| crystal | symmetry | system | experiment | functional | remark | result |
|---|---|---|---|---|---|---|
| Ru-Ni compound RuNi | - | (101)-cut slab, about 8 Å thick ({111} on the underlying cubic axes) | - | DFT (LDA) | - | near-Fermi-level density of states (DOS, window half-width ≈ 0.2 eV) 1.490 states/eV per atom |
| C14 TiFe2(10-10) slab | - | 4.0 Å film | - | DFT (LDA) | doubtful | near-Fermi-level density of states (DOS, window half-width ≈ 0.2 eV) 1.727 states/eV per atom |
| AgCuIn4 | I422 | (100) surface, 13.5 Å film | - | PBE+D3(BJ) | doubtful | near-Fermi-level density of states (DOS, window half-width ≈ 0.2 eV) 0.411 states/eV per atom |
| hexagonal platinum silicide (Pt2Si3) | P63/mmc, hexagonal | (0001) surface plane, 12.1 Å film | - | rSCAN | - | near-Fermi-level density of states (DOS, window half-width ≈ 0.2 eV) 0.287 states/eV per atom |
| Co | - | (110)-cut slab, about 8 Å thick, with Cu for the outermost Co | - | DFT-PBE | - | near-Fermi-level density of states (DOS, window half-width ≈ 0.2 eV) 1.006 states/eV per atom; DOS spin polarization near E_F -69.63 %; max. atomic spin moment m_s 1.689 Bohr magnetons |
| tetragonal lanthanum osmium silicide (LaOs2Si2) | I4/mmm, tetragonal | (100) surface plane, 6.3 Å film | - | DFT-PBEsol | - | near-Fermi-level density of states (DOS, window half-width ≈ 0.2 eV) 0.853 states/eV per atom |
| CoNiSi4 | R-3m | (11-20) surface, 3.8 Å film | - | DFT-PBE | - | near-Fermi-level density of states (DOS, window half-width ≈ 0.2 eV) 0.501 states/eV per atom |
| C11b WSi2 | - | - | - | DFT-PBEsol | - | near-Fermi-level density of states (DOS, window half-width ≈ 0.2 eV) 0.089 states/eV per atom |
| rock-salt LaSb(001) slab | Fm-3m, cubic | 16.4 Å film | - | DFT-PBE | doubtful | near-Fermi-level density of states (DOS, window half-width ≈ 0.2 eV) 0.110 states/eV per atom |
| Nb2WCN2 | Amm2 | (010) surface, 8.8 Å film | - | DFT-PBEsol | - | near-Fermi-level density of states (DOS, window half-width ≈ 0.2 eV) 0.476 states/eV per atom |
| cubic Ta-W-Mo compound TaWMo2(110) slab | Fm-3m, cubic | 4.5 Å film | - | DFT-PBEsol | - | near-Fermi-level density of states (DOS, window half-width ≈ 0.2 eV) 0.906 states/eV per atom |
| MoGeSi | I4mm | - | - | DFT-r2SCAN | - | near-Fermi-level density of states (DOS, window half-width ≈ 0.2 eV) 0.086 states/eV per atom |
| orthorhombic MnP | - | - | ordered moment 1.3 μB (for Mn) | DFT-PBE | - | near-Fermi-level density of states (DOS, window half-width ≈ 0.2 eV) 0.519 states/eV per atom; DOS spin polarization near E_F -49.69 %; max. atomic spin moment m_s 1.434 Bohr magnetons |
| monoclinic TiGeSi(010) slab | C2/c, monoclinic | 8.4 Å film | - | DFT-PBEsol | - | near-Fermi-level density of states (DOS, window half-width ≈ 0.2 eV) 0.577 states/eV per atom |
| Pd-Au-Sn compound PdAuSn8 | - | (010)-cut slab, about 12 Å thick (on the ordered crystal's own axes) | - | DFT-PBE | - | near-Fermi-level density of states (DOS, window half-width ≈ 0.2 eV) 0.451 states/eV per atom |
| orthorhombic RhWO2S2(010) slab | Cmmm, orthorhombic | 16.0 Å film | - | DFT-PBEsol | - | near-Fermi-level density of states (DOS, window half-width ≈ 0.2 eV) 0.665 states/eV per atom |
| C40 TaGe2(0001) slab | - | 9.0 Å film | - | DFT-PBE | - | near-Fermi-level density of states (DOS, window half-width ≈ 0.2 eV) 0.834 states/eV per atom |
| tetragonal iridium palladium germanide (IrPdGe) | P4/nmm, tetragonal | (100) surface plane, 3.9 Å film | - | DFT-PBE | - | near-Fermi-level density of states (DOS, window half-width ≈ 0.2 eV) 0.921 states/eV per atom |
| monoclinic zirconium tantalum selenide (Zr3TaSe8) | P2/m, monoclinic | 2D sheet, 2 layers | - | optB86b-vdW | - | near-Fermi-level density of states (DOS, window half-width ≈ 0.2 eV) 0.312 states/eV per atom |
| trigonal SnSeTe | P3m1, trigonal | - | - | PBE+D3(BJ) | - | near-Fermi-level density of states (DOS, window half-width ≈ 0.2 eV) 0.514 states/eV per atom; Fermi-surface average of v_F 7.253 10⁵ m/s |
| orthorhombic ordered Ta0.25Nb0.75O2(010) slab | Cmmm, orthorhombic | 7.0 Å film | - | DFT-PBEsol | - | near-Fermi-level density of states (DOS, window half-width ≈ 0.2 eV) 0.675 states/eV per atom |
| rhombohedral lithium molybdenum carbide (LiMoC2) | R-3m, rhombohedral | (11-20) surface plane, 9.2 Å film | - | DFT-r2SCAN | - | near-Fermi-level density of states (DOS, window half-width ≈ 0.2 eV) 0.379 states/eV per atom |
| trigonal Co-Cu compound CoCu2(0001) slab | P-3m1, trigonal | 19.0 Å film | - | revPBE | - | near-Fermi-level density of states (DOS, window half-width ≈ 0.2 eV) 0.837 states/eV per atom; DOS spin polarization near E_F -60.54 %; max. atomic spin moment m_s 1.683 Bohr magnetons |
| cubic iron germanide (Fe3Ge) | Pm-3m, cubic | - | ordered moment 2.2 μB (for Fe, magnetization and Mossbauer spectroscopy) | revPBE | - | near-Fermi-level density of states (DOS, window half-width ≈ 0.2 eV) 0.685 states/eV per atom; DOS spin polarization near E_F -58.99 %; max. atomic spin moment m_s 2.176 Bohr magnetons |
| TiMoSi2 | P-6m2 | (010) surface, 5.8 Å film | - | DFT (LDA) | - | near-Fermi-level density of states (DOS, window half-width ≈ 0.2 eV) 1.008 states/eV per atom |
| hexagonal zirconium germanide (ZrGe) | P63/mmc, hexagonal | - | - | DFT-PBEsol | - | near-Fermi-level density of states (DOS, window half-width ≈ 0.2 eV) 0.365 states/eV per atom; Fermi-surface average of v_F 3.965 10⁵ m/s |
| tetragonal tungsten germanide (WGe2) | I4/mmm, tetragonal | (001) surface plane, 8.2 Å film | - | WC | - | near-Fermi-level density of states (DOS, window half-width ≈ 0.2 eV) 0.631 states/eV per atom |
| L12 Ni3Mn(111) slab | - | 8.1 Å film | - | DFT-PBEsol | - | near-Fermi-level density of states (DOS, window half-width ≈ 0.2 eV) 1.233 states/eV per atom; DOS spin polarization near E_F -11.97 %; max. atomic spin moment m_s 3.517 Bohr magnetons |
| tetragonal iron boride (Fe2B) | I4/mcm, tetragonal | - | ordered moment 1.9 μB (tetragonal CuAl2-type, for Fe) | DFT-PBEsol | - | near-Fermi-level density of states (DOS, window half-width ≈ 0.2 eV) 0.832 states/eV per atom; DOS spin polarization near E_F -10.08 %; max. atomic spin moment m_s 1.655 Bohr magnetons |
| orthorhombic iridium platinum germanide (IrPtGe2) | Pmn21, orthorhombic | - | - | DFT (LDA) | - | near-Fermi-level density of states (DOS, window half-width ≈ 0.2 eV) 0.146 states/eV per atom |
| alpha-ZrSi | Pnma | (001) surface, 5.3 Å film | - | DFT-r2SCAN | - | near-Fermi-level density of states (DOS, window half-width ≈ 0.2 eV) 0.928 states/eV per atom |
| trigonal Fe-Ni compound Fe2Ni | P-3m1, trigonal | - | - | PW91 | - | near-Fermi-level density of states (DOS, window half-width ≈ 0.2 eV) 1.178 states/eV per atom; Fermi-surface average of v_F 2.837 10⁵ m/s; DOS spin polarization near E_F -40.63 %; max. atomic spin moment m_s 2.371 Bohr magnetons |